Cd₅ZnS₃Se₃ [P3m1], +0.5% biaxial strain in the (0001) plane | PET-OMat-S (machine-learned potential) | volume: 27.1 Å³ per atom
ScAlN₂ [C2/m], +1.6% biaxial strain in the (010) plane | CHGNet 0.3.0 (machine-learned potential) | volume: 10.3 Å³ per atom
WAlN2 [P3m1], +1.2% biaxial strain in the (0001) plane | AM05 | volume: 11.2 Å³ per atom
Y₃NbO₇ [Cmmm], at 10 GPa | PET-MAD-S 1.6 (machine-learned potential) | volume: 12.7 Å³ per atom
calcium hexaboride (CaB₆) [Pm3̄m], +0.8% biaxial strain in the (110) plane | PET-OMat-S+D3(BJ) (machine-learned potential) | volume: 10.0 Å³ per atom [lab value: unstrained CaB6 (Pm-3m): volume 10.17 Å³/atom (diffraction)]
Ca₂TiSiO₆ [P4/mmm], P4/mmm order with 33% unlike pairs | PET-OMAD-S (machine-learned potential) | volume: 10.3 Å³ per atom [lab value: Ca2TiSiO6 (Fm-3m): volume 10.17 Å³/atom (diffraction)]
Al₂SeS [Pmn2₁], -1% uniaxial strain along [001] | GGA-PBE | volume: 25.5 Å³ per atom
Fe₆PtCo [P4/mmm], -1.5% biaxial strain in the (110) plane | EAM (force field) | volume: 11.4 Å³ per atom
zinc-blende SiGe [F-43m] | PET-MAD-S 1.6 (machine-learned potential) | volume: 21.4 Å³ per atom
BYNO (Ba₂YNbO₆) [Fm3̄m] | PET-OMAD-S (machine-learned potential) | volume: 14.9 Å³ per atom [lab value: volume 14.99 Å³/atom (diffraction)]
SnWTe₄ [P6̄m2] | rev-vdW-DF2 | volume: 28.3 Å³ per atom
rutile (titanium dioxide), -1.5% uniaxial strain along [001] | GFN1-xTB (tight binding) | volume: 9.2 Å³ per atom [lab value: unstrained TiO2 (P42/mnm): volume 10.41 Å³/atom (diffraction)]
Mg₆SeSTe₄ [C222] | PBE+D3(BJ) | volume: 30.2 Å³ per atom
SnSi4Ge5 [R3m] | GGA-PBE | volume: 24.0 Å³ per atom
HfTi₆N₇ [C2/m], -2.4% uniaxial strain along [001] | SevenNet-0 (machine-learned potential) | volume: 9.9 Å³ per atom
YSc₄InN₆ [Cm], +1% biaxial strain in the (100) plane | PET-OMAD-S (machine-learned potential) | volume: 12.1 Å³ per atom
MgCuAl₄O₈ [F4̄3m], +2% uniaxial strain along [001] | MACE-MPA-0 (machine-learned potential) | volume: 9.8 Å³ per atom
HfZr3O8 [P-42m] | GGA-PBE | volume: 11.5 Å³ per atom
Ga₂InAsSb₂ [I4̄m2] | RPBE | volume: 24.9 Å³ per atom
TlTaS₃ [Pnma] | GGA-PBE | volume: 24.5 Å³ per atom [lab value: volume 22.97 Å³/atom (diffraction)]
Pb₃SnSe₄ [P4/mmm], +0.8% uniaxial strain along [110] | PET-OMat-S (machine-learned potential) | volume: 29.7 Å³ per atom
boron phosphide (BP) [P6₃mc], at 10 GPa | LDA | volume: 10.8 Å³ per atom [lab value: BP (F-43m) at ambient pressure: volume 11.68 Å³/atom (diffraction)]
HgSnSeTe [Ima2] | GGA-PBE | volume: 29.9 Å³ per atom
Cs₃ZnBr₅ [I4/mcm], -3% biaxial strain in the (001) plane | PET-OMAD-S (machine-learned potential) | volume: 36.6 Å³ per atom